Calculated properties

| Compound | Space group | System | experiment | Functional | Remark | Result |
|---|---|---|---|---|---|---|
| Na₄ReN₂S | P4/mmm | - | - | LDA | doubtful: it includes the strain energy of another functional's geometry | ΔEf -0.68 eV atom⁻¹ |
| PbGeSi₄N₈ | F4̄3m | - | - | revPBE | - | average electron effective mass 0.19 m_e |
| Ba2CuWO6 | Fm-3m | +2.4% shear strain between [110] and [001] | - | LDA | - | electronic density of states near the Fermi level (within about 0.2 eV) 0.393 states/eV per atom; maximum spin magnetic moment on a single atom 0.000 Bohr magnetons |
| ordered Mg₀.₇₅Zn₀.₂₅O | Pm3̄m | - | - | PBE | - | computed smallest direct gap 3.180 eV |
| In-Cu compound In₂Cu | P3̄m1 | - | - | PW91 | - | computed E_gap 0.00 eV |
| In₂B₂N₃Sb | Cm | - | - | PBE | - | density ρ 5.274 g/cc; mean nearest-neighbor separation 1.740 angstrom; lattice parameter a 14.09 angstrom; unit cell dimension b 3.050 angstrom; length of lattice vector c 6.357 angstrom; conventional unit-cell parameter β 106.9 ° |
| α-RhBi₂ | - | +3% biaxial strain in the (001) plane, other dimensions held | - | LDA | - | electronic density of states near the Fermi level (within about 0.4 eV) 0.437 states/eV per atom |
| GaAlSb2 | P-4m2 | - | Al0.5Ga0.5Sb (alloy, F-43m): Knoop hardness = 335 kgf/mm² (polycrystal) | PBE | - | C33 75.57 GPa; C44 36.62 GPa; VRH Poisson's ratio 0.247; empirically estimated Vickers hardness 4.426 GPa; longitudinal wave velocity of the polycrystalline aggregate 4.303 km s⁻¹; polycrystalline transverse sound velocity 2.495 km s⁻¹ |
| zirconium molybdenum nitride ZrMoN₂ | P6̄m2 | - | - | PET-MAD-S 1.6 (machine-learned potential) | without LO-TO splitting | highest phonon wavenumber at q = 0 (without LO–TO splitting) 628 1/cm |
| MoN2 | P63/mmc | - | - | PBE | - | computed smallest direct gap 1.265 eV |
| Sc-Cu compound ScCu₂ | I4/mmm | +1.6% biaxial strain in the (001) plane, other dimensions held | - | PBE | - | electronic density of states near the Fermi level (within about 0.2 eV) 0.403 states/eV per atom; avg. Fermi velocity vF 4.965 10⁵ m/s; strain energy per atom 4.792 meV atom⁻¹; half-trace of the in-plane stress tensor (compression negative) 3.168 GPa |
| tantalum titanium oxide TaTiO₄ | Cmmm | - | - | HSE06 | - | net spin moment 0.17 μB per atom |
| Sc₅N₄P | I4/m | +2.25% biaxial strain in the (001) plane | - | PBE | - | computed E_gap 0.00 eV |
| K-Mg-Bi compound KMgBi | P4/nmm | - | - | PBEsol+SOC | - | Hill shear modulus 12.69 GPa; aggregate Young's modulus Y (VRH) 31.52 GPa; C11 46.67 GPa; C12 7.69 GPa; C13 11.72 GPa; C33 29.90 GPa |
| PbZnZr2O6 | P4/mmm | - | - | MACE-MPA-0 (machine-learned potential) | without LO-TO splitting | highest phonon wavenumber at q = 0 (without LO–TO splitting) 786 1/cm |
| BiSb₃Se₃Te₃ | R3m | - | - | PET-MAD-S 1.6+D3(BJ) (machine-learned potential) | - | lowest optical phonon frequency at Γ (imaginary shown as negative) 17.89 1/cm |
| hafnium ruthenium chromium nitride HfRuCrN₃ | I4mm | - | - | PET-OMat-S (machine-learned potential) | without LO-TO splitting | highest phonon wavenumber at q = 0 (without LO–TO splitting) 607 1/cm |
| palladium cobalt silicide PdCoSi₄ | P4/mmm | +2.25% biaxial strain in the (001) plane | - | PET-OMAD-S (machine-learned potential) | without LO-TO splitting | highest phonon wavenumber at q = 0 (without LO–TO splitting) 392 1/cm |
| vanadium molybdenum nitride VMo₂N₃ | P6̄m2 | - | - | PBEsol | - | density ρ 8.424 g/cc; mean nearest-neighbor separation 2.111 angstrom; lattice parameter a 2.799 angstrom; length of lattice vector c 16.56 angstrom; average V-site bond length (6 nearest neighbors) 2.065 angstrom |
| zinc blende gallium monophosphide | F4̄3m | - | band gap = 2.26 eV (zinc blende, indirect) | r2SCAN | - | computed E_gap 1.85 eV |
| Mg₃S₂Se | P3m1 | at 3 GPa | - | PBE0 | - | computed smallest direct gap 4.664 eV |
| WMoO6 | Amm2 | - | - | vdW-DF2 | - | V/N 15.0 Å³ per atom |
| InGaAl6N8 | Pm | +2.4% uniaxial strain along [010], other dimensions held | - | PET-MAD-S 1.6 (machine-learned potential) | - | strain energy per atom 6.804 meV atom⁻¹; uniaxial stress (+ tensile, − compressive) 8.074 GPa |
| platinum(IV) selenide | - | atomically thin sheet, -2% biaxial strain in its plane | - | PBE | - | CBM depth below vacuum 4.27 eV |
| zinc silicon nitride | R3m | - | ZnSiN2 (Pna21): refractive index = 2.205 (film, at 676.4 nm, along c, TE max guided mode, assumed to be n_z) | PBEsol | doubtful | average ε∞ 6.070; directionally averaged long-wavelength refractive index 2.464 |
| spinel copper(II) gallate | Fd3̄m | - | - | MS2 | not the ground state | maximum spin magnetic moment on a single atom 0.648 Bohr magnetons |
| ordered FeS₀.₅Se₀.₅ | P6̄m2 | at 4 GPa | - | r2SCAN | - | V/N 12.9 Å³ per atom |
| AuAg3In3Ga | Amm2 | - | - | PBE | - | lattice parameter a 5.225 angstrom; unit cell dimension b 6.272 angstrom; length of lattice vector c 10.03 angstrom; density ρ 9.448 g/cc; mean nearest-neighbor separation 2.923 angstrom; minimum distance from Au to its nearest neighbors 2.938 angstrom |
| sodium ferrite | C2/m | -1% biaxial strain in the (100) plane | unstrained NaFeO2 (R-3m): saturation moment per atom = 1.25 μB (in a saturating field, pulsed-field magnetization to 25 T) | LDA+U | - | net spin moment 0.00 μB per atom |
| W-Nb-Pt-Ag compound W₃Nb₃PtAg | Pmmm | on the lattice of W3Mo3PtAg | - | LDA | - | electronic density of states near the Fermi level (within about 0.2 eV) 0.919 states/eV per atom |
| SbTaC2 | P63mc | - | - | PBE | - | ΔEf 0.61 eV atom⁻¹ |
| lead scandium zirconium oxide PbSc₂ZrO₆ | R32 | - | - | HSE03 | - | computed smallest direct gap 3.266 eV |